{"compound": "L12 Co3Ti", "measured": "volume = 11.38 Å³/atom (diffraction)", "method": "PBEsol", "volume [Å³/atom]": 11}
{"compound": "TiZrZn2O6", "space_group": "#12", "method": "PBE", "volume [Å³/atom]": 13}
{"compound": "ZnNiZr2Ge2", "space_group": "#71", "method": "PBEsol", "volume [Å³/atom]": 16}
{"compound": "Al6MoW", "space_group": "#2", "method": "PET-OMat-S (machine-learned potential)", "volume [Å³/atom]": 15}
{"compound": "scandium oxide", "space_group": "#167", "measured": "Sc2O3 (Ia-3): volume = 11.80 Å³/atom (diffraction)", "method": "AM05", "volume [Å³/atom]": 12}
{"compound": "AlTiC2", "space_group": "#166", "method": "PET-OMAD-S (machine-learned potential)", "volume [Å³/atom]": 10}
{"compound": "GaAlO3", "space_group": "R-3", "method": "PBE", "volume [Å³/atom]": 9}
{"compound": "NiPtFe2", "space_group": "#47", "method": "EAM (force field)", "volume [Å³/atom]": 12}
{"compound": "Cr4Mg4P4BrCl3", "space_group": "#44", "method": "SevenNet-l3i5 (machine-learned potential)", "volume [Å³/atom]": 24}
{"compound": "Hf2MgN3I", "space_group": "#123", "method": "PET-OMat-S (machine-learned potential)", "volume [Å³/atom]": 15}
{"compound": "Cu5Pt", "space_group": "#12", "method": "MACE-MPA-0 (machine-learned potential)", "volume [Å³/atom]": 13}
{"compound": "wurtzite cadmium sulfide", "space_group": "#186", "measured": "volume = 25.12 Å³/atom (diffraction)", "method": "PBEsol", "volume [Å³/atom]": 25}